Simulation summary

| Formula | Space group | System | Theory | Remark | Result | lab value |
|---|---|---|---|---|---|---|
| rhombohedral GaS | R$\bar{3}$m | (0001)-plane biaxial strain: +1.2% | SevenNet-0+D3(BJ) (machine-learned potential) | without LO-TO splitting | top zone-centre optical mode 329 cm⁻¹ | GaS (3R rhombohedral R-3m): highest zone-centre phonon = 362 cm⁻¹ (film, Raman) |
| orthorhombic W$_2$Re | Fmmm | (001)-plane biaxial strain: -1% | LDA | - | theoretical E$_{gap}$ 0.0 eV | - |
| γ-TiAl | - | (100)-plane biaxial strain: +1.2% | MACE-MPA-0 (machine-learned potential) | - | wavenumber of the lowest-lying optical phonon at the Brillouin zone centre (negative if imaginary) 216.6 cm⁻¹ | - |
| cubic CsMo$_2$Se$_6$ | Fd$\bar{3}$m | - | PBE | - | volume 33 Å^3/atom | - |